DFT results

compound, symmetry, system, method, remark, result, experiment
tetragonal CsRbCa₂Sb₂, No. 99, -, PBEsol, -, total (electronic + ionic) dielectric constant 12, -
triclinic BaB₂SiS₆, No. 1, -, r2SCAN, doubtful, harmonic mean of the directional hole effective masses 2.595 m_e, -
trigonal Ir₂NiSi₆, No. 164, in the Co₂NiSi₆ lattice, r2SCAN, -, phonon-limited basal-plane resistivity at 300 K 12.00 uOhm cm; c-axis ρe-ph at 300 K 25.94 uOhm cm; electron-phonon interaction constant lambda 0.466; average distance an electron travels between collisions at 300 K 10.37 nm, -
hexagonal KIF₂, No. 194, -1.5% (101̄0) biaxial strain, r2SCAN, -, lowest zone-centre optic mode frequency (negative when imaginary) -36.14 cm-1, -
trigonal Nb₂W, No. 164, -, TM, -, V/N 17 Å³ per atom, -
BaLaTe2, R-3m, -, MACE-MPA-0 (machine-learned potential), -, compression modulus 42 GPa, -
monoclinic Fr₂Ga₂Bi₂O, No. 12, -, PBEsol, -, V/N 32 Å³ per atom, -
rhombohedral SrLaPSe, No. 160, -0.8% (0001) biaxial strain, PBEsol, -, V/N 28 Å³ per atom, -
rhombohedral Cd₃Zn₂Se₂Te₃, No. 160, -1.5% (0001) biaxial strain, LMBJ, -, "computed direct gap Eg,dir 1.433 eV", -
Cd7S4Te3, Imm2, -, PBEsol, -, V/N 28 Å³ per atom, -
HfTaNbC3, P4mm, -, PBEsol, -, V/N 11 Å³ per atom, -
ZnB2SiO6, R-3, -, r2SCAN, -, lowest zone-centre optic mode frequency (negative when imaginary) 181.1 cm-1, -
RhInO4, P21/c, -, MACE-MPA-0 (machine-learned potential), -, V/N 12 Å³ per atom, -
rhombohedral Li₂TlSbBr₆, No. 148, -, PBEsol, without LO-TO splitting, highest Γ-point phonon frequency 259 cm-1, -
rhombohedral Sc₂GeSe, No. 166, applied [0001]–[11̄00] shear of +2.25%, LDA, -, lowest zone-centre optic mode frequency (negative when imaginary) 157.6 cm-1, -
tetragonal NaAgGa₂S₄, No. 121, -, PBEsol, without LO-TO splitting, highest Γ-point phonon frequency 354 cm-1, -
tetragonal ScRhZn₂, No. 139, -, WC, doubtful: it includes the strain energy of another functional's geometry, E_form -0.6 eV atom⁻¹, -
wurtzite InP, -, +1.5% strain applied along the [11̄00] axis, HSE06, -, "computed direct gap Eg,dir 1.368 eV", "InP (P63mc): band gap = 1.42 eV (nanostructure, 300 K, photoluminescence)"
rhombohedral Zr₂CrFe₃, No. 166, -, PET-OMat-S (machine-learned potential), not the ground state, lowest zone-centre optic mode frequency (negative when imaginary) 136.5 cm-1, -
rhombohedral MgCd₂WO₆, No. 146, applied [0001]–[112̄0] shear of +1.5%, DD-r2SCANH+SOC, -, "computed direct gap Eg,dir 4.769 eV", -
monoclinic AuInS₄, No. 12, -, PBEsol, -, density ρ 6.084 g/cm³; average nearest-neighbour interatomic distance 2.353 Å; cell length a 11.46 Å; lattice parameter b 3.690 Å; c lattice constant 6.649 Å; lattice angle β of the conventional cell 121.3 deg, -
monoclinic Rb₂BaSn₂Te₄, No. 12, -, HSE06, -, avg. NN distance at the Rb site (14 neighbors) 4.178 Å, -
VRu2Si, Fm-3m, -, vdW-DF-cx, not the ground state, lowest zone-centre optic mode frequency (negative when imaginary) 228.1 cm-1, -
monoclinic LuAlTa₂O₈, No. 10, in the ScAlTa₂O₈ lattice, r2SCAN, -, "computed direct gap Eg,dir 2.906 eV", -
MgMoRu2, P4/mmm, -, r2SCAN, -, density ρ 9.038 g/cm³; average nearest-neighbour interatomic distance 2.654 Å; cell length a 3.075 Å; c lattice constant 6.264 Å; avg. NN distance at the Mo site (8 neighbors) 2.628 Å, -
hexagonal Nb₄TaC₂N₃, No. 187, -, PBEsol, -, "near-Fermi-level density of states (DOS, window half-width ≈ 0.2 eV) 0.430 states/eV per atom; Voigt–Reuss–Hill shear modulus 192.4 GPa; E_Hill 480.8 GPa; elastic stiffness c11 568.5 GPa; elastic stiffness c12 205.1 GPa; elastic stiffness c13 131.9 GPa", -
tetragonal MgCdZn₂O₄, No. 119, -, PBEsol, -, total (electronic + ionic) dielectric constant 42, -
BeZnSn2As4, I-42m, -, HSE06, -, computed energy band gap 0.8 eV, -
cubic CsK₂Sb, -, -, PBEsol, without LO-TO splitting, highest Γ-point phonon frequency 110 cm-1, -
NaBeBi, P63/mmc, -, PBEsol, -, V/N 24 Å³ per atom, -
MgCd4TeS4, Imm2, -, r2SCAN, -, harmonic mean of the directional hole effective masses 0.468 m_e; maximum zone-centre vibrational frequency of the computational cell 352.5 cm-1; ΔH_mix relative to MgCd₄Te₅ (Imm2) and MgCd₄S₅ (Imm2) 37.18 meV per atom, -
tetragonal SrPbMo₂O₈, No. 82, -, LAK, doubtful: it includes the strain energy of another functional's geometry, E_form -2.5 eV atom⁻¹, -